First-principles data

formula & space group & system & theory & V/N [Å³/atom] & lab value \\
\hline
ordered Ga1.5Al0.5O3 & Cm, #8 & [010] axis strained uniaxially by -2% & GGA-PBEsol & 10.3 & - \\
Tl6Sb5Bi & P-4m2, #115 & [100] axis strained uniaxially by -1% & SevenNet-0 (machine-learned potential) & 39.6 & - \\
α-TeO2 & P41212, #92 & [110] axis strained uniaxially by -2.4% & PET-OMAD-S (machine-learned potential) & 14.2 & unstrained TeO2 (P41212): volume = 14.66 Å³/atom (diffraction) \\
Ru5Mo3 & R32, #155 & - & GGA-PBEsol & 14.4 & - \\
D022-TiGa3 & I4/mmm, #139 & - & GGA-PBEsol & 15.4 & volume = 15.67 Å³/atom (diffraction) \\
CoMnO3 & R-3 & - & SevenNet-l3i5 (machine-learned potential) & 10.1 & - \\
HfZr2TiSi8 & Cm & - & GGA-PBEsol & 15.6 & - \\
ordered Hf0.4Ti0.6N & Immm, #71 & biaxial ε_∥ = +0.8%, (001) plane & CHGNet 0.3.0 (machine-learned potential) & 10.6 & - \\
TiTa2NbC4 & Cmmm, #65 & - & GGA-PBEsol & 10.7 & - \\
In2NP & P3m1, #156 & - & GGA-PBE & 21.0 & - \\
ordered W0.5Mo0.5Se0.25S1.75 & Cm, #8 & biaxial ε_∥ = +2%, (100) plane & GFN1-xTB (tight binding) & 18.1 & - \\
ScNiSn & Pnma, #62 & - & GGA-PBE & 18.2 & volume = 18.03 Å³/atom (diffraction) \\
Sn2TiTaO6 & Pmm2 & +2% biaxial strain in the (001) plane & r²SCAN & 13.3 & - \\
B2 CoAl & Pm-3m, #221 & - & MACE-MPA-0 (machine-learned potential) & 11.6 & - \\
Ga3P2As & Cc, #9 & biaxial ε_∥ = -2%, (001) plane & GGA-PBE & 21.5 & - \\
LaYAl2O6 & R32 & +2.4% biaxial strain in the (0001) plane & GGA-PBEsol & 10.8 & - \\
TiMo & R-3m, #166 & - & GGA-PBEsol & 15.7 & - \\
Hf3ZrS8 & C2/m & - & PBE+D3(BJ) & 21.7 & - \\
alpha-Al2O3 & - & external pressure of 12 GPa & PET-OMat-S (machine-learned potential) & 8.3 & Al2O3 (R-3c) at ambient pressure: volume = 8.50 Å³/atom (diffraction) \\
MgZn5O6 & Cm, #8 & biaxial ε_∥ = -2.4%, (001) plane & GGA-PBE & 12.0 & - \\
Ni2InSb & Pmma, #51 & [001] axis strained uniaxially by -1% & PET-OMat-S (machine-learned potential) & 17.4 & - \\
SrWO4 & I41/a, #88 & external pressure of 6 GPa & r²SCAN & 13.7 & - \\
Sc4AlInN6 & C2/m, #12 & [010] axis strained uniaxially by -1% & PET-OMAD-S (machine-learned potential) & 10.9 & - \\
NbW3S8 & Pmm2, #25 & - & PBE+D3(BJ) & 17.6 & - \\
Co3ZnSi5 & P3m1 & +1.2% biaxial strain in the (0001) plane & GGA-PBE & 13.4 & - \\
CdMnSe2 & Pm, #6 & - & GGA-PBEsol & 25.8 & - \\
Zr5C2N3 & R-3m, #166 & - & GGA-PBEsol & 12.2 & - \\
wurtzite ZnTe & P63mc & - & MACE-MPA-0 (machine-learned potential) & 29.9 & volume = 27.59 Å³/atom (diffraction) \\
La3Ru8B6 & Fmmm & - & PET-OMat-S (machine-learned potential) & 14.2 & - \\
ordered In0.5Al0.5P & P-4m2, #115 & - & SevenNet-l3i5 (machine-learned potential) & 23.6 & - \\
ordered Na0.5Li0.5NbO3 & R3, #146 & - & GGA-PBE & 11.9 & - \\
ordered Sn0.25Ge0.25Si0.5O2 & Cmmm, #65 & - & rigid-ion Morse (force field) & 9.5 & - \\